crystal & symmetry & case & experiment & functional & remark & result \\
\hline
Co3Ni2Cu & P-3m1 & - & - & PW91 & - & DOS within ~0.4 eV of EF 1.139 states/eV per atom; spin polarization ratio near the Fermi energy -61.04 %; largest atomic spin magnetic moment 1.665 μ_B \\
delta′-Ti2N & I41/amd & (001) surface, 4.4 Å film & - & r2SCAN & doubtful: it includes the strain energy of another functional's geometry & surface energy per unit area 1.8 J/m^2 \\
ordered In0.5Ga0.5Se & P-3m1 & neutral H interstitial, supercell of 32 atoms & - & HSE03 & - & calculated gap between the highest occupied and lowest unoccupied levels 0.000 eV \\
cubic sodium tetraselenoantimonate (001) surface & - & film thickness 18.5 Å & - & PBE & doubtful: it includes the strain energy of another functional's geometry & surface energy per unit area 0.2 J/m^2 \\
zinc-blende ZnO & - & neutral Li interstitial, supercell of 32 atoms & - & PBE & - & largest displacement magnitude among host-lattice atoms 0.146 Å \\
CdInAlO4 & R3m & - & - & SevenNet-l3i5+D3(BJ) (machine-learned potential) & - & formation enthalpy -1.9 eV atom⁻¹ \\
Ga3Te2Se & C2/m & - & Ga3Te2Se (alloy, C2/m): band gap = 1.78 eV (nanostructure, room-temperature photoluminescence) & r2SCAN+rVV10 & - & calculated E_gap 1.2 eV \\
AlAg & P4/mmm & - & AlAg (R-3m): volume = 17.18 Å³/atom (diffraction) & EAM (force field) & - & cell volume per atom 17 Å^3/atom \\
FeCoNi (11-20) surface & P3m1 & film thickness 6.1 Å & - & PBEsol & - & net spin moment 1.7 μ_B/atom \\
ordered InGaSb0.5As0.5Bi & R3m & - & - & PBE+D3 & doubtful: it includes the strain energy of another functional's geometry & formation enthalpy 0.0 eV atom⁻¹ \\
GaAl2PAs2 (010) surface & Imm2 & film thickness 18.0 Å & - & PBE+SOC & - & EA 4.2 eV \\
diamond (carbon) & - & (111) facet, slab thickness 18.6 Å, H-passivated & - & HSE06@PBE & - & EA 0.7 eV \\
InGaSb2 & Cm & - & - & PBEsol & - & formation enthalpy 0.0 eV atom⁻¹ \\
GeSi4C & P3m1 & - & - & PBEsol & - & Debye temperature from elastic wave velocities 514.7 K \\
β-Sn3N4 & P63/m & Ga substituting for Sn, 1 in 12 & - & r2SCAN & doubtful & total magnetization of the cell 1 μ_B; largest atomic spin magnetic moment 0.244 μ_B \\
ordered Mg0.5Cd0.25Zn0.25O & Pm & - & - & PBEsol & - & calculated E_gap 1.4 eV \\
ordered Hf0.5Zr0.5N & P-6m2 & neutral Zr antisite on the Hf site, 36-atom simulation cell, with respect to the elemental phases & - & PET-MAD-S 1.6 (machine-learned potential) & - & formation energy -0.1 eV \\
NaCl-type gallium mononitride (001) surface & - & film thickness 6.4 Å & - & revPBE+D3(BJ) & - & surface energy per unit area 1.6 J/m^2 \\
ordered Sn0.5Si0.25Ge0.25O2 & P1 & - & - & r2SCAN & - & SnSiO4–SnGeO4 mixing energy (Pc endmembers as reference) 2.349 meV per atom \\
ordered PdTe1.75S0.25 & R3 & - & - & PBE & - & cell volume per atom 24 Å^3/atom \\
NbMoS2Se2 & P-6m2 & P incorporated on the S sublattice, site fraction 1/8 & - & LDA & doubtful: it includes the strain energy of another functional's geometry & substitution energy E_sub 2.3 eV \\
ZnGePAs (11-20) surface & R3m & film thickness 3.9 Å & - & PET-OMAD-S (machine-learned potential) & - & surface energy per unit area 0.6 J/m^2 \\
CsCl-type HfCo (110) surface & - & film thickness 11.0 Å & - & PBEsol & not the ground state & DOS within ~0.2 eV of EF 0.775 states/eV per atom; largest atomic spin magnetic moment 0.000 μ_B \\
Ba2TiPbO6 & Fm-3m & N incorporated on the O sublattice, x_N = 16.7% & - & PBEsol & - & calculated widest DOS gap near the Fermi level EF 0.381 eV; calculated gap between the highest occupied and lowest unoccupied levels 0.000 eV \\